{"formula": "Bi2HgO4", "sg": "C2/m", "xc": "HSE", "calculated energy gap [eV]": 3.38}
{"formula": "Mn2SiN3", "sg": "Cmc21", "xc": "r²SCAN", "calculated energy gap [eV]": 0.00}
{"formula": "B7AsP6", "sg": "R3", "xc": "HSE", "calculated energy gap [eV]": 1.95}
{"formula": "melilite-type ZnCa2Ge2O7", "xc": "DD-r2SCANH with spin-orbit coupling", "calculated energy gap [eV]": 6.61}
{"formula": "Mg12Sc3Si", "sg": "P2_1/m", "xc": "r²SCAN", "calculated energy gap [eV]": 0.00}
{"formula": "niobium(III) oxide", "sg": "R-3c", "xc": "HSE", "calculated energy gap [eV]": 0.00}
{"formula": "Li4TaNb3O12", "sg": "R3", "xc": "HSE", "calculated energy gap [eV]": 5.04, "measured": "LiNb0.75Ta0.25O3 (alloy, R3c): band gap = 4.1 eV (diffuse reflectance)"}
{"formula": "Re2Mo3Ba3Cs2O20", "sg": "I-42d", "xc": "HSE", "calculated energy gap [eV]": 4.71}
{"formula": "beta-zinc molybdate", "xc": "HSE", "calculated energy gap [eV]": 3.75, "measured": "band gap = 3.22 eV (wolframite)"}
{"formula": "Ga16In7TlN24", "sg": "Pm", "xc": "HSE", "calculated energy gap [eV]": 2.06}
{"formula": "Be2SiS2Br4", "sg": "Ibam", "xc": "HSE", "calculated energy gap [eV]": 4.37}
{"formula": "Al7Th6CsGe2Si9", "sg": "Amm2", "xc": "r²SCAN", "calculated energy gap [eV]": 0.00}
{"formula": "spinel zinc gallate", "sg": "Fd-3m", "case": "start: HSE06", "xc": "GW (G0W0 from HSE06)", "calculated energy gap [eV]": 5.46}
{"formula": "ZnLi2F4", "sg": "Cmmm", "xc": "HSE", "calculated energy gap [eV]": 7.73}
{"formula": "Ca3NaSiS3", "sg": "P-42m", "xc": "HSE", "calculated energy gap [eV]": 0.54}
{"formula": "Ga2Zn3IrNi6", "sg": "Pmmm", "xc": "r²SCAN", "calculated energy gap [eV]": 0.00}
{"formula": "Nd4Si2O7Se3", "sg": "I4_1/amd", "xc": "HSE", "remark": "4f levels left out", "calculated energy gap [eV]": 3.26}
{"formula": "GaNiLa", "sg": "P4/nmm", "xc": "r²SCAN", "calculated energy gap [eV]": 0.00}
{"formula": "LaCuOSe", "sg": "P4/nmm", "xc": "HSE", "calculated energy gap [eV]": 2.70, "measured": "band gap = 2.8 eV (powder, diffuse reflectance absorption edge)"}
{"formula": "SiAs2O5", "sg": "Cmc2_1", "xc": "HSE", "calculated energy gap [eV]": 5.63}
{"formula": "BeZnTe2", "sg": "P-4m2", "xc": "r²SCAN", "calculated energy gap [eV]": 2.07}
{"formula": "Ca4Sr4Ba4H5F19", "sg": "P-42m", "xc": "HSE", "calculated energy gap [eV]": 4.84}
{"formula": "ReScMgN4", "sg": "P4_122", "xc": "HSE", "calculated energy gap [eV]": 2.71}
{"formula": "ZnIn2P4S12", "sg": "P2/c", "xc": "HSE", "calculated energy gap [eV]": 2.61}